revTPSS run on V2Al3 (C2/m), +2% uniaxial deformation along [001] finished: electronic DOS in a window of about ±0.2 eV centered on the Fermi energy = 0.400 states/eV per atom
hybrid DFT (HSE06) run on Nb2Mo3 (I4/mmm) finished: cell volume per atom = 16.3 Å^3/atom
optB86b-vdW run on Cu2SnTe3 (Imm2), 6 GPa finished: electronic DOS in a window of about ±0.2 eV centered on the Fermi energy = 0.098 states/eV per atom
DFT (PBEsol) run on NbPdSi (I4mm) finished: elastic stiffness constant C13 = 157.7 GPa, elastic stiffness constant C33 = 297.1 GPa, elastic stiffness constant C44 = 95.06 GPa, isotropically averaged Drude plasma energy = 4.023 eV, free-carrier plasma energy in the ab plane = 4.546 eV, intraband plasma energy for polarisation parallel to the c axis = 2.687 eV
LDA+U run on ordered Mg0.25Zn0.75Se0.5Te0.5 (C2) finished: electron effective mass = 0.11 m₀
HSE06+BSE run on MgTe (magnesium telluride) (R-3m) finished: BSE refractive index at 589 nm = 2.634
MN12-L run on Rh5Pt (P4/mmm) finished: electronic DOS in a window of about ±0.2 eV centered on the Fermi energy = 1.152 states/eV per atom
HSE06+D3(BJ) run on C2HgN2 (I-42d), 1.5 GPa (remark: without LO-TO splitting) finished: top zone-centre optical mode = 2327 cm⁻¹; vs observed: C2HgN2 (I-42d) at ambient pressure: highest zone-centre phonon 2194 cm⁻¹ (infrared spectroscopy)
MS-B86bl run on ZnSiAsP (I212121) finished: cell volume per atom = 20.4 Å^3/atom
DFT (r2SCAN) run on HfTiAu2 (P4mm), at 7.5 GPa finished: calculated electronic band gap = 0.00 eV
SevenNet-0 (machine-learned potential) run on MgSc2CAs (P4/mmm), at the lattice parameters of MgSc2CSb finished: softest optical mode frequency at q = 0 (negative if unstable) = -80.94 cm⁻¹
DFT (PBEsol) run on ordered Mg0.2Zn0.8Se (I-4m2) finished: calculated electronic band gap = 1.43 eV